HSE06+D3 run on Rb2Zn3(SeO3)4 (space group P21/c) finished: calculated minimum direct band gap = 5.72 eV
BLYP run on alpha-P4S3 (remark: it relaxed far from the starting structure) finished: calculated bandgap energy = 3.09 eV
r2SCAN+D3 run on cubic KCoF3 finished: Co spin moment = 2.57 μ_B [expt.: ordered moment = 3.33 μB (powder, for Co, neutron diffraction)]
AM05 run on B1 RbCl (remark: without LO-TO splitting) finished: top zone-centre optical mode = 99 cm-1 [expt.: RbCl (Fm-3m): highest zone-centre phonon = 118 cm⁻¹ (film, far-infrared transmission)]